Q: What does r2SCAN-L give for Sr6Si2N [Fm-3m]?
A: The volume is 30.2 Å³/atom.

Q: What does DFT (r2SCAN) give for ZrSn2N4 [R3m]?
A: The volume is 13.4 Å³/atom.

Task: estimate the PET-MAD-S 1.6 (machine-learned potential) result for ZnCd5S4Te2 [P1].
Answer: volume 27.2 Å³/atom

Q: What does PET-OMat-S (machine-learned potential) give for Nb6NiGa [Pm-3]?
A: The volume is 17.1 Å³/atom.

Task: estimate the r2SCAN+D3(BJ) result for ZnIn2HfO6 [R3].
Answer: volume 12.1 Å³/atom

Task: estimate the SG4 result for Y2Zn3Al [Cm].
Answer: volume 19.6 Å³/atom

Q: What does non-SCC DFTB (tight binding) give for w-boron nitride [P63mc] (biaxially strained by +1% in the (11-20) plane)?
A: The volume is 6.5 Å³/atom.
In experiments on unstrained BN (F-43m), the volume is 5.91 Å³/atom (diffraction).

Task: estimate the SevenNet-0 (machine-learned potential) result for MgHg2ZnSe4 [R3m] (under uniaxial strain of +1.6% in the [0001] direction).
Answer: volume 28.2 Å³/atom

Task: estimate the DFT (r2SCAN) result for NaGeN [P63mc].
Answer: volume 14.1 Å³/atom

Task: estimate the DFT (r2SCAN) result for NbAuAl [Cmcm].
Answer: volume 16.7 Å³/atom

Task: estimate the SevenNet-l3i5 (machine-learned potential) result for CdZn3Te4 [R3m] (+1.5% uniaxial strain along [11-20]).
Answer: volume 31.4 Å³/atom

Task: estimate the DFT (LDA) result for Cs2ScAlTe4 [C2].
Answer: volume 38.5 Å³/atom

Task: estimate the r2SCAN+D4 result for moissanite-6H (carborundum) (biaxially strained by +1% in the (10-10) plane).
Answer: volume 10.4 Å³/atom
As measured, unstrained SiC (6-layer polytype, P63mc) has a volume of 10.36 Å³/atom (diffraction).

Q: What does PET-OMAD-S (machine-learned potential) give for CaMgScAg3 [I4/mmm]?
A: The volume is 20.5 Å³/atom.

Q: What does WC give for SrCa3S4 [P4/mmm]?
A: The volume is 23.6 Å³/atom.

Q: What does hybrid DFT (HSE06) give for Pt4Cu [I4/mmm]?
A: The volume is 14.5 Å³/atom.

Task: estimate the r2SCAN+D3(BJ) result for HfSSe [P3m1] (biaxially strained by -4.5% in the (0001) plane).
Answer: volume 21.9 Å³/atom

Task: estimate the DFT (PBEsol) result for Cd2Zn2SSe3 [P3m1].
Answer: volume 24.4 Å³/atom

Q: What does DFT (PBEsol) give for La4Mg3Ga [R-3m] (under uniaxial strain of +3% in the [1-100] direction)?
A: The volume is 28.9 Å³/atom.

Task: estimate the DFT (r2SCAN) result for InGaAsP [I212121].
Answer: volume 24.1 Å³/atom

Task: estimate the PET-OMAD-S (machine-learned potential) result for Cu3In3SiSe8 [P-4].
Answer: volume 24.1 Å³/atom

Q: What does PET-OMat-S (machine-learned potential) give for ZrIrCoAl [F-43m]?
A: The volume is 15.2 Å³/atom.

Q: What does BEEF-vdW give for InGaAl2P3As [Cm]?
A: The volume is 22.9 Å³/atom.

Q: What does DFT (PBEsol) give for ZrNb2C2 [R-3m]?
A: The volume is 13.4 Å³/atom.